3C-silicon carbide (uniaxially strained by -1.2% along [001]) was studied in GFN1-xTB (tight binding), where its volume per atom equals 11.2 Å³/atom. In the lab, unstrained SiC (F-43m) shows a volume of 10.35 Å³/atom (diffraction). Cd$_{2}$SSe in Cm, #8 (ordered, space group Cm, 56% unlike pairs) was studied in PET-OMAD-S (machine-learned potential), where its volume per atom equals 26.4 Å³/atom. Within DFT-PBEsol, Mg$_{2}$O$_{6}$TiZr in Fm-3m, #225 is found to have a volume per atom of 12.2 Å³/atom. Within PBEsol+D3(BJ), gamma-cuprous chloride is found to have a volume per atom of 18.1 Å³/atom. Experiment gives it a volume of 19.90 Å³/atom (diffraction).